DFT results

optB88-vdW predicts that half-Heusler GeHfPt (F-43m) (uniaxial [001] strain of +3.6%) (remark: without LO-TO splitting) has a top optical phonon of 181 cm-1.
r2SCAN predicts that RhGeO4 (Cmmm) (+2% uniaxial strain along [010], other dimensions held) has a density of states within about 0.2 eV of the Fermi level of 0.506 states/eV per atom, an energy relative to the unstrained cell of 6.786 meV/atom and a uniaxial stress, positive in tension of 10.40 GPa.
r²SCAN+SOC predicts that the yttrium gold silicide YAu2Si2 (I4/mmm) has a density of states within about 0.2 eV of the Fermi level of 0.232 states/eV per atom.
In the lab, In2O7Si2 (C2/m) shows a volume of 11.89 Å³/atom (300 K, diffraction). r²SCAN0+SOC predicts that pyrochlore-type In2O7Si2 has a volume of 9 Å³/atom.
Experimentally, unstrained AgAlSe2 (chalcopyrite, I-42d) has a band gap of 2.55 eV. HSE06 gives the silver aluminum selenide AgAlSe2 (P-4m2) ((001) biaxial strain, ε = +1.2%) a calculated smallest direct gap of 1.779 eV.
r2SCAN predicts that HgZnSSe (R3m) has an energy of formation of -0.5 eV/atom.
r2SCAN gives CLuSSc (R3m) a density of states within about 0.2 eV of the Fermi level of 0.031 states/eV per atom.
MACE-MPA-0 (machine-learned potential) predicts that Ca2ZrSnN4 (P2/m) (at 2 GPa) (remark: without LO-TO splitting) has a top optical phonon of 573 cm-1.
HSE06+D3(BJ) gives Br6Cu2Te (R-3) a calculated band gap of 2.4 eV.
r2SCAN gives intermetallic Pt2CuZn (Fm-3m) an energy of formation of -0.4 eV/atom.
PBEsol gives ScPbIO6 (P312) a lowest optical phonon at the zone centre (negative if imaginary) of 72.53 cm⁻¹, a mean electronic relative permittivity of 4.706 and a long-wavelength refractive index (mean over directions) of 2.169.
r²SCAN+D3(BJ) predicts that In2Al5P3As4 (R3m) has a hole mass (harmonic mean over directions) of 0.289 m_e.
SG4 gives the cesium tin aluminum fluoride CsSnAlF6 (P1) a mean electron mass of 1.01 m_e.
PET-MAD-S 1.6 (machine-learned potential) gives Ga7P5Sb2 (R3m) (remark: without LO-TO splitting) a top optical phonon of 380 cm-1.
PBEsol gives the tin gold iodide Sn2AuI7 (P-1) an energy of formation of -0.5 eV/atom.
r²SCAN+D3(BJ) gives AgBS2 (C2/c) (-1% biaxial strain in the (001) plane) (remark: doubtful: it relaxed to a cell whose proportions differ from the given one's by over 8%; without LO-TO splitting) a top optical phonon of 806 cm-1.
PBEsol predicts that the magnesium cadmium sulfide MgCd2S3 (P3m1) has a volume of 24 Å³/atom.
Stillinger-Weber (force field) gives Cd2Zn3SSe4 (R3m) (-3% biaxial strain in the (11-20) plane) (remark: without LO-TO splitting) a top optical phonon of 437 cm-1.
r2SCAN predicts that CaGeSe4Zn (I-4) has a calculated smallest direct gap of 2.318 eV.
In experiments on HfSe2 (phase not stated), the band gap is 1.13 eV (single crystal, 298 K, indirect, E perpendicular to c, optical transmission). LDA predicts that the hafnium selenide HfSe2 (R-3m) has a calculated band gap of 0.3 eV.
PET-OMat-S (machine-learned potential) predicts that the cesium magnesium cadmium arsenide CsMg2Cd2As3 (P4mm) (remark: without LO-TO splitting) has a top optical phonon of 280 cm-1.
r2SCAN predicts that Sn3P4 (P-43m) has a calculated band gap of 1.1 eV.
HSE06 predicts that Pt2AgAu (P2/m) (+2% biaxial strain in the (001) plane, other dimensions held) has a density of states within about 0.2 eV of the Fermi level of 0.359 states/eV per atom, a mean Fermi velocity of 8.113 10⁵ m/s, an energy relative to the unstrained cell of 17.29 meV/atom and a mean in-plane stress, positive in tension of 7.890 GPa.
r²SCAN+rVV10 gives AlHO3Sr2 (I4mm) (at 6 GPa) a volume of 12 Å³/atom.
r²SCAN+rVV10 gives ordered MoS0.5Te1.5 (P-3m1) a lowest optical phonon at the zone centre (negative if imaginary) of 15.65 cm⁻¹.
In the lab, unstrained CaMoO4 (I41/a) shows a band gap of 4.76 eV (single crystal, optical absorption edge). HSE06 gives scheelite-type CaMoO4 (I4_1/a) ((110) biaxial strain, ε = +0.5%) a calculated smallest direct gap of 5.057 eV, an energy relative to the unstrained cell of 0.276 meV/atom and a mean in-plane stress, positive in tension of 0.681 GPa.
HISS gives the scandium zirconium oxide Sc2ZrO (Cmmm) a calculated band gap of 0.0 eV.
PET-MAD-S 1.6 (machine-learned potential) predicts that Ca2NH (P-3m1) (remark: without LO-TO splitting) has a top optical phonon of 756 cm-1.
HSE06 gives Cd2Cs2Po2S (C2/m) an energy of formation of -0.9 eV/atom.
r2SCAN predicts that the barium titanium tin oxide Ba3TiSn2O9 (P-3m1) has a mean electron mass of 0.49 m_e.
r2SCAN gives Li2O6TeTi (R3) (remark: doubtful) a mean electron mass of 1.23 m_e.
PBEsol gives the potassium silver oxide KAgO2 (C2/c) ((001) biaxial strain, ε = +1%) a static permittivity of 6.